Calculated properties

ZrTaSi2 (Pmc21) / r2SCAN meta-GGA / theoretical density 8.350 g/cm³ / mean nearest-neighbor separation 2.535 Å / unit-cell parameter a 3.785 Å / cell parameter along the b axis 10.28 Å / lattice parameter c 6.714 Å / mean distance between the tantalum site and the 7 closest atoms 2.673 Å
NiAg3 (Pm-3m) / DFT (PBEsol) / theoretical density 10.54 g/cm³ / mean nearest-neighbor separation 2.771 Å / unit-cell parameter a 3.919 Å / mean distance between the nickel site and the 12 closest atoms 2.771 Å
YIn2GaN4 (I4/mmm) / DFT (PBEsol) / theoretical density 7.483 g/cm³ / mean nearest-neighbor separation 2.157 Å / unit-cell parameter a 4.723 Å / lattice parameter c 8.841 Å / mean distance between the indium site and the 6 closest atoms 2.316 Å
PbTa4C4Sn (P3m1) / r2SCAN meta-GGA / theoretical density 10.91 g/cm³ / mean nearest-neighbor separation 2.174 Å / unit-cell parameter a 3.566 Å / lattice parameter c 15.17 Å / mean distance between the lead site and the 4 closest atoms 3.036 Å
GaAlO3 (Cm) / DFT (PBE) / theoretical density 4.657 g/cm³ / mean nearest-neighbor separation 1.842 Å / unit-cell parameter a 12.22 Å / cell parameter along the b axis 3.011 Å / lattice parameter c 5.772 Å / lattice parameter β (conventional cell) 103.8 deg
ScSr2TaO6 (Pmm2) / DFT (PBEsol) / theoretical density 6.246 g/cm³ / mean nearest-neighbor separation 2.120 Å / unit-cell parameter a 4.028 Å / cell parameter along the b axis 8.138 Å / lattice parameter c 4.032 Å / mean distance between the strontium site and the 6 closest atoms 2.737 Å
ThAu2Ge2 (P4/nmm) / r2SCAN meta-GGA / theoretical density 12.43 g/cm³ / mean nearest-neighbor separation 2.702 Å / unit-cell parameter a 4.482 Å / lattice parameter c 10.26 Å / average first-shell bond length around the Au site 2.592 Å
Ag2ZnO4 (I41/amd) / DFT (PBEsol) / theoretical density 6.288 g/cm³ / mean nearest-neighbor separation 1.969 Å / unit-cell parameter a 5.789 Å / mean distance between the silver site and the 4 closest atoms 2.000 Å
Ti2VCN2 (C2/m), C2/m order / DFT (PBEsol) / theoretical density 5.622 g/cm³ / mean nearest-neighbor separation 2.060 Å / unit-cell parameter a 5.131 Å / cell parameter along the b axis 8.868 Å / lattice parameter c 5.138 Å / lattice parameter β (conventional cell) 109.4 deg
Al2LuScO6 (P-6m2) / DFT (PBEsol) / theoretical density 5.225 g/cm³ / mean nearest-neighbor separation 2.037 Å / unit-cell parameter a 3.340 Å / lattice parameter c 12.16 Å / mean distance between the aluminum site and the 6 closest atoms 2.110 Å
YGdO3 (P3m1) / DFT (PBEsol) / theoretical density 7.202 g/cm³ / mean nearest-neighbor separation 2.278 Å / unit-cell parameter a 3.672 Å / lattice parameter c 5.810 Å / mean distance between the yttrium site and the 7 closest atoms 2.366 Å
AlC6 (P6/mmm) / DFT (PBE) / theoretical density 1.621 g/cm³ / mean nearest-neighbor separation 1.722 Å / unit-cell parameter a 4.268 Å / lattice parameter c 6.431 Å / mean distance between the aluminum site and the 30 closest atoms 3.977 Å
Pr2TiCoO6 (Fm-3m) / DFT (PBEsol) / theoretical density 7.336 g/cm³ / mean nearest-neighbor separation 2.045 Å / unit-cell parameter a 7.599 Å / mean distance between the praseodymium site and the 12 closest atoms 2.687 Å
EuCo2Ge2 (I4/mmm) / DFT (PBE) / theoretical density 8.241 g/cm³ / mean nearest-neighbor separation 2.505 Å / unit-cell parameter a 4.000 Å / lattice parameter c 10.45 Å / mean distance between the cobalt site and the 4 closest atoms 2.343 Å [lab value: a = 4.04, c = 10.47 Å (ThCr2Si2-type tetragonal, 300 K, powder x-ray diffraction)]
Zn2Sb (P4/nmm) / DFT (PBE) / theoretical density 6.647 g/cm³ / mean nearest-neighbor separation 2.822 Å / unit-cell parameter a 4.442 Å / average first-shell bond length around the Zn site 2.957 Å
Na2TaNbO6 (P4/m) / DFT (PBE) / theoretical density 5.644 g/cm³ / mean nearest-neighbor separation 2.104 Å / unit-cell parameter a 5.542 Å / lattice parameter c 3.984 Å / mean distance between the sodium site and the 8 closest atoms 2.659 Å
Ti2TaNbO8 (C2/m) / DFT (PBE) / theoretical density 6.035 g/cm³ / mean nearest-neighbor separation 2.011 Å / unit-cell parameter a 9.534 Å / cell parameter along the b axis 6.028 Å / lattice parameter c 4.766 Å / lattice parameter β (conventional cell) 91.14 deg
TaNbSe5 (Pm) / r2SCAN meta-GGA / theoretical density 5.580 g/cm³ / mean nearest-neighbor separation 2.505 Å / unit-cell parameter a 5.147 Å / cell parameter along the b axis 4.990 Å / lattice parameter c 8.164 Å / lattice parameter β (conventional cell) 108.4 deg
RuNiAl2 (P4/mmm) / DFT (PBEsol) / theoretical density 7.055 g/cm³ / mean nearest-neighbor separation 2.537 Å / unit-cell parameter a 2.976 Å / lattice parameter c 5.679 Å / mean distance between the aluminum site and the 14 closest atoms 2.707 Å
Ag2Se (Cmce) / r2SCAN meta-GGA / theoretical density 7.861 g/cm³ / mean nearest-neighbor separation 2.705 Å / unit-cell parameter a 4.850 Å / cell parameter along the b axis 7.413 Å / lattice parameter c 6.925 Å / mean distance between the selenium site and the 8 closest atoms 2.796 Å [lab value: Ag2Se (P212121): density 8 g/cm³]
delafossite CuAlO2 (R-3m) / DFT (PBEsol) / theoretical density 5.124 g/cm³ / mean nearest-neighbor separation 1.869 Å / unit-cell parameter a 2.851 Å / lattice parameter c 16.93 Å / mean distance between the aluminum site and the 6 closest atoms 1.908 Å [lab value: density 5.104 g/cm³ (rhombohedral, X-ray), a = 2.86 Å (delafossite)]
Pt4GeHf (P-6m2) / r2SCAN meta-GGA / theoretical density 17.53 g/cm³ / mean nearest-neighbor separation 2.646 Å / unit-cell parameter a 4.511 Å / lattice parameter c 5.545 Å / mean distance between the hafnium site and the 3 closest atoms 2.605 Å
ScLiH2F2 (R3m) / PBE+D3(BJ) / theoretical density 2.454 g/cm³ / mean nearest-neighbor separation 2.063 Å / unit-cell parameter a 3.559 Å / lattice parameter c 17.01 Å / mean distance between the scandium site and the 8 closest atoms 2.086 Å
K2CuF4 (I4/mmm) / DFT (PBEsol) (remark: not the ground state) / theoretical density 3.436 g/cm³ / mean nearest-neighbor separation 2.171 Å / unit-cell parameter a 4.048 Å / lattice parameter c 12.84 Å / mean distance between the copper site and the 6 closest atoms 2.008 Å [lab value: density 3.29 g/cm³, a = 4.155, c = 12.74 Å (K2MgF4 type)]